AsGaInP in #160
functional: r²SCAN
volume: 24.3 Å³ per atom

Ga5AlAs6 in P3m1
functional: GFN1-xTB (tight binding)
volume: 23.7 Å³ per atom

AgAuS in #70, -2.4% biaxial strain in the (001) plane
functional: PET-OMat-S (machine-learned potential)
volume: 21.4 Å³ per atom

ordered Sn1.5Ge0.5C in #156
functional: PET-MAD-S 1.6 (machine-learned potential)
volume: 19.6 Å³ per atom

GeS8SiSn2 in #44
functional: MACE-MPA-0 (machine-learned potential)
volume: 22.0 Å³ per atom

indium antimonide in #71
functional: revTPSS
volume: 26.6 Å³ per atom
measured: InSb (F-43m): volume 33.98 Å³/atom (diffraction)

MgSi2 in R-3m
functional: PBEsol
volume: 19.0 Å³ per atom

GeHgOSn in #160
functional: r²SCAN
volume: 23.9 Å³ per atom

Hg2Mg3S4Se in R3m
functional: PBEsol
volume: 24.4 Å³ per atom

ordered WSe1.5S0.5 in #8
functional: r2SCAN+D3(BJ)
volume: 20.0 Å³ per atom

HfRu2Y in #123
functional: PBE
volume: 18.3 Å³ per atom

Al2O6PbZr in #155
functional: SevenNet-0 (machine-learned potential)
volume: 10.7 Å³ per atom